DFT results

Compound, Symmetry, Theory, Result, experiment
magnesium gallium tin nitride MgGa2SnN4, #25, r²SCAN, unit-cell edge length a 3.294 angstrom; b lattice parameter 6.601 angstrom; lattice parameter c 4.667 angstrom; ρ 5.539 g/cc; average nearest-neighbour interatomic distance 1.973 angstrom, -
intermetallic TiAlCo2, #123, DFT-LDA, density of states within about 0.2 eV of the Fermi energy 0.824 states/eV per atom; average Fermi velocity 2.503 10⁵ m/s; spin polarization around the Fermi energy 3.25 %; largest atomic spin magnetic moment 0.245 Bohr magnetons, TiAlCo2 (Fm-3m): ordered moment 0.35 μB (for Co)
Li2LaSbTe3S, Pm, r²SCAN, enthalpy of formation -1.15 eV per atom, -
TaNb2CrN4, R3m, BEEF-vdW, magnetic moment 0.29 μB/atom, -